First-principles data

PET-MAD-S 1.6 (machine-learned potential) run on Co2HfSi2 (I4/mmm), at 16 GPa finished: V/N = 12.2 A^3/atom
rev-vdW-DF2 run on TaSe2 (tantalum diselenide) (P63/mmc) finished: lowest ω_opt(Γ) (< 0 if imaginary) = 17.26 cm^-1
DFT (LDA) run on ordered AlP0.75As0.25 (I-42m), +0.5% biaxial strain in the (001) plane finished: directionally averaged hole effective mass (harmonic mean) = 0.345 m0, strain energy = 0.408 meV/atom, mean in-plane stress σ_∥ (positive = tensile) = 0.633 GPa
HSE06@PBE run on Zr3SnO8 (R-3) finished: calculated minimum direct energy gap = 5.471 eV
SCAN run on ordered W0.5Mo0.5Se2, two-dimensional (2D) nanosheet finished: average electron effective mass = 0.43 m0
PBE+SOC run on alpha-tin (remark: doubtful) finished: density of states N(E) averaged over approximately E_F ± 0.2 eV = 0.056 states/eV per atom
PBE+D3(BJ) run on Sn3ReS8 (P-6m2), on the lattice of Mo3ReS8 finished: nearest-neighbor distance averaged over all atoms = 2.488 Å, average nearest-neighbor distance at the 6-coordinate Sn site = 2.525 Å
PW91 run on RhNiAl2 (P4/mmm), +1.2% uniaxial strain along [001] finished: V/N = 12.9 A^3/atom
rVV10 run on CuF2 (copper(II) fluoride) (Pbca), +0.5% uniaxial strain along [100] finished: highest spin magnetic moment among all atomic sites = 0.641 μ_B, strain energy = 0.062 meV/atom, tension-positive uniaxial stress = 0.343 GPa; vs experiment: CuF2 (P21/c): ordered moment 0.75 μB (for Cu, at 1.9 K, by neutron diffraction, on a powder)
PBE+D3(BJ) run on InTe (indium monotelluride) (P63/mmc) finished: density of states N(E) averaged over approximately E_F ± 0.2 eV = 0.341 states/eV per atom, total energy with respect to the R3m structure = -11.30 meV/atom
rev-vdW-DF2 run on FeBN2 (P-3m1), at 4 GPa finished: relative volume change = -7.043 %
SCAN run on ordered Hf0.5Zr0.5O2 (P-4m2), +2.4% uniaxial strain along [001] finished: calculated bandgap energy = 4.95 eV
DFT-PBE run on double perovskite Ba2CaTeO6, at 6 GPa (remark: doubtful) finished: directionally averaged hole effective mass (harmonic mean) = 1.449 m0
PW91 run on HfMoCN (R3m) (remark: doubtful: it includes the strain energy of another functional's geometry) finished: ΔH_f = -0.90 eV/atom
DFT-r2SCAN run on Li2BaSrF6 (P4/mmm) finished: calculated bandgap energy = 7.44 eV
SevenNet-0 (machine-learned potential) run on alpha-WB (I41/amd), -1% uniaxial strain along [110] finished: strain energy = 0.307 meV/atom, tension-positive uniaxial stress = -0.909 GPa
DFT (LDA) run on SnS2, sheet (remark: without LO-TO splitting) finished: top zone-centre optical mode = 361 cm^-1
revTPSS run on FeCoMnNi (Pmmm), +2% uniaxial strain along [100], other dimensions held finished: net magnetization = 1.23 μB/atom; vs experiment: unstrained FeCoMnNi (fcc, Fm-3m): saturation moment per atom 0.19 μB (as-cast, not at 0 K)
PET-OMAD-S (machine-learned potential) run on cuprite cuprous oxide finished: V/N = 12.6 A^3/atom; vs experiment: volume 12.97 Å³/atom (diffraction)
DFT-HSE06 run on YSc4InN6 (Cm), -4.5% uniaxial strain along [010] finished: calculated bandgap energy = 1.57 eV
rev-vdW-DF2 run on Hf2S3Se (P3m1) finished: crystal density = 6.404 g/cm3, nearest-neighbor distance averaged over all atoms = 2.564 Å, a-axis lattice constant = 3.646 Å, c = 23.97 Å, average nearest-neighbor distance at the 6-coordinate Hf site = 2.576 Å
DFT-PBEsol run on ZrCo6Ge3Si3 (P-6m2), +2% biaxial strain in the (0001) plane finished: a-axis lattice constant = 5.017 Å, c = 7.528 Å, crystal density = 7.559 g/cm3, nearest-neighbor distance averaged over all atoms = 2.373 Å, smallest first-neighbour distance of cobalt = 2.339 Å, longest Co–neighbour distance in the first coordination sphere = 2.594 Å
DFT-PBEsol run on HfZrTi2O8 (P2), +0.5% uniaxial strain along [010] finished: directionally averaged hole effective mass (harmonic mean) = 1.570 m0, strain energy = 0.089 meV/atom, tension-positive uniaxial stress = 0.701 GPa
DFT-PBE run on ordered Si0.5Ge0.5O2 (Pnc2) finished: V/N = 8.7 A^3/atom
DFT-PBEsol run on cubic scandium nitride, -1% biaxial strain in the (001) plane (remark: without LO-TO splitting) finished: top zone-centre optical mode = 336 cm^-1; vs experiment: ScN (Fm-3m): highest zone-centre phonon 340.7 cm⁻¹ (film, spectroscopic ellipsometry)
Stillinger-Weber (force field) run on Hg2ZnSTe2 (Imm2) finished: V/N = 28.6 A^3/atom
DFT-PBEsol run on Li2TaO2 (C2/m) finished: average nearest-neighbor distance at the 6-coordinate Ta site = 2.304 Å
DFT (LDA) run on Zr2TiSnTe8 (P2/m) finished: V/N = 28.9 A^3/atom
PET-MAD-S 1.6 (machine-learned potential) run on B4NPAs2 (R3m) finished: isotropic shear modulus μ (Hill approximation) = 84.66 GPa, polycrystalline Young's modulus (Hill) = 217.8 GPa, C11 = 259.0 GPa, C12 = 177.1 GPa, C13 = 52.07 GPa, C33 = 451.8 GPa
DFT-PBEsol run on Mg2TiZrO6 (P4/mcc) finished: crystal density = 4.154 g/cm3, nearest-neighbor distance averaged over all atoms = 2.024 Å, a-axis lattice constant = 5.395 Å, c = 7.793 Å, average nearest-neighbor distance at the 12-coordinate Mg site = 2.745 Å
SevenNet-l3i5+D3(BJ) (machine-learned potential) run on TaNbSb2 (Imm2) (remark: doubtful: it relaxed to a cell whose proportions differ from the given one's by over 8%) finished: ΔH_f = -0.10 eV/atom
MACE-MPA-0 (machine-learned potential) run on InAl3Sb2As2 (Amm2) finished: bulk modulus B_0 = 54 GPa